Calculated properties

formula  space group  system  theory  remark  result  expt.
HfAu5  C2/m  -  r2SCAN  -  density of electronic states g(E) within roughly 0.2 eV on either side of the Fermi level 0.407 states/eV per atom  -
tetragonal ZrTiSn  No. 139  (100) facet, d_slab = 5.9 Å  HSE06  -  density of electronic states g(E) within roughly 0.2 eV on either side of the Fermi level 0.506 states/eV per atom; spin polarization around the Fermi energy 20.37 %  -
TiPtSi2  Pmn21  -  BEEF-vdW  -  density of electronic states g(E) within roughly 0.2 eV on either side of the Fermi level 0.417 states/eV per atom  -
hexagonal MgGa2  No. 194  (0001) facet, d_slab = 3.4 Å  optB88-vdW  -  density of electronic states g(E) within roughly 0.2 eV on either side of the Fermi level 1.364 states/eV per atom  -
tetragonal Pt3Ni  No. 139  (100) facet, d_slab = 7.7 Å  PBEsol  -  density of electronic states g(E) within roughly 0.2 eV on either side of the Fermi level 1.646 states/eV per atom; spin polarization around the Fermi energy -21.26 %; maximum local spin moment 0.751 Bohr magnetons  -
tetragonal Sc4AsSe3  No. 139  -  r2SCAN  -  density of electronic states g(E) within roughly 0.2 eV on either side of the Fermi level 0.478 states/eV per atom  -
tetragonal Y5InSe4  No. 87  (001) facet, d_slab = 8.7 Å  r2SCAN  -  density of electronic states g(E) within roughly 0.2 eV on either side of the Fermi level 0.357 states/eV per atom  -
rhombohedral SrCaRhGa  No. 160  (11-20) facet, d_slab = 10.6 Å  r2SCAN  -  density of electronic states g(E) within roughly 0.2 eV on either side of the Fermi level 0.659 states/eV per atom  -
tetragonal EuPdGe3  No. 107  (100) facet, d_slab = 6.6 Å  PBEsol  doubtful  density of electronic states g(E) within roughly 0.2 eV on either side of the Fermi level 1.098 states/eV per atom  -
Ca2YGa6  -  (10-10)-oriented film, film thickness ca. 13 Å, Miller–Bravais indices {11-20} in the hexagonal parent, Sc substitution at the outermost Ca positions  r2SCAN  -  density of electronic states g(E) within roughly 0.2 eV on either side of the Fermi level 0.505 states/eV per atom  -
PdAu4In  C2/m  (100) surface, 17.4 Å film  PBEsol  -  density of electronic states g(E) within roughly 0.2 eV on either side of the Fermi level 0.342 states/eV per atom  -
orthorhombic LaZn2GaAl  No. 44  (010) facet, d_slab = 10.5 Å  r2SCAN  -  density of electronic states g(E) within roughly 0.2 eV on either side of the Fermi level 0.522 states/eV per atom  -
trigonal ScAu2AgGa2  No. 164  (11-20) facet, d_slab = 4.4 Å  LDA  -  density of electronic states g(E) within roughly 0.2 eV on either side of the Fermi level 0.634 states/eV per atom  -
tetragonal YPt5Al2  No. 139  (100) facet, d_slab = 8.1 Å  r2SCAN+SOC  -  density of electronic states g(E) within roughly 0.2 eV on either side of the Fermi level 0.416 states/eV per atom  -
tetragonal Nb4VIr5  No. 123  (110) facet, d_slab = 8.0 Å  LDA  -  density of electronic states g(E) within roughly 0.2 eV on either side of the Fermi level 1.109 states/eV per atom  -
WRu2Si  P4/mmm  (110) surface, 6.0 Å film  HSE06  -  density of electronic states g(E) within roughly 0.2 eV on either side of the Fermi level 0.469 states/eV per atom  -
Li2RuBr6  P-31m  -  r2SCAN+D3(BJ)  doubtful: the run may have ended in a false, metastable or unconverged electronic or spin state  density of electronic states g(E) within roughly 0.2 eV on either side of the Fermi level 0.478 states/eV per atom  -
fcc Ir  Fm-3m  (311) surface, 3.5 Å film  LDA  -  density of electronic states g(E) within roughly 0.2 eV on either side of the Fermi level 1.643 states/eV per atom  -
tetragonal SrScP  No. 129  (100) facet, d_slab = 4.2 Å  PBEsol  -  density of electronic states g(E) within roughly 0.2 eV on either side of the Fermi level 1.084 states/eV per atom  -
Ti2PdZn  I4/mmm  (100) surface, 7.7 Å film  PBEsol  -  density of electronic states g(E) within roughly 0.2 eV on either side of the Fermi level 1.355 states/eV per atom  -
orthorhombic MnCoAlB2  No. 38  -  r2SCAN  -  density of electronic states g(E) within roughly 0.2 eV on either side of the Fermi level 0.509 states/eV per atom; shear modulus (VRH average) 138.7 GPa; modulus of elasticity (Hill average) 347.6 GPa; Poisson's ratio (Hill) 0.253; longitudinal sound velocity vl (polycrystalline) 8.324 km/s; transverse elastic wave velocity in the polycrystal 4.785 km/s  -
PdNi2Al3  P4/mmm  (101) surface, 5.5 Å film  PBEsol  -  density of electronic states g(E) within roughly 0.2 eV on either side of the Fermi level 0.551 states/eV per atom  -
YSc2Te4  -  (001) film, about 13 Å thick (on the ordered crystal's own axes), with Se for the outermost Te  HSE06  -  density of electronic states g(E) within roughly 0.2 eV on either side of the Fermi level 0.469 states/eV per atom  -
tetragonal Ag2Cu3  No. 123  -  LDA  -  density of electronic states g(E) within roughly 0.2 eV on either side of the Fermi level 0.300 states/eV per atom  -
Mg3Y3AuCu2  P-62m  (10-10) surface, 12.8 Å film  r2SCAN+SOC  -  density of electronic states g(E) within roughly 0.2 eV on either side of the Fermi level 0.855 states/eV per atom  -
tetragonal BaPd2Sb2  No. 129  -  PBEsol  -  density of electronic states g(E) within roughly 0.2 eV on either side of the Fermi level 0.527 states/eV per atom  -
MnPt2Zn8  Immm  (010) surface, 10.5 Å film  optB88-vdW  not the ground state  density of electronic states g(E) within roughly 0.2 eV on either side of the Fermi level 0.400 states/eV per atom; maximum local spin moment 3.772 Bohr magnetons  -
Ta3MnRu2  -  (110)-oriented film, t ≈ 9 Å, outermost Mn atoms replaced with Fe  HSE06  doubtful  density of electronic states g(E) within roughly 0.2 eV on either side of the Fermi level 0.367 states/eV per atom  -
orthorhombic AgInBi  No. 71  (001) facet, d_slab = 11.7 Å  r2SCAN  doubtful  density of electronic states g(E) within roughly 0.2 eV on either side of the Fermi level 0.546 states/eV per atom  -
YZn3  -  (001)-oriented film, t ≈ 10 Å, outermost Zn atoms replaced with Cd  PBEsol  doubtful  density of electronic states g(E) within roughly 0.2 eV on either side of the Fermi level 0.522 states/eV per atom  -
Hf5AlPb2  -  (101) film, about 7 Å thick, with Sn for the outermost Pb  TM  -  density of electronic states g(E) within roughly 0.2 eV on either side of the Fermi level 0.908 states/eV per atom  -
tetragonal UCu2Si2  No. 139  -  PBEsol  -  density of electronic states g(E) within roughly 0.2 eV on either side of the Fermi level 1.376 states/eV per atom; spin polarization around the Fermi energy 72.34 %; maximum local spin moment 1.900 Bohr magnetons  ordered moment = 2 μB (for U, neutron powder diffraction)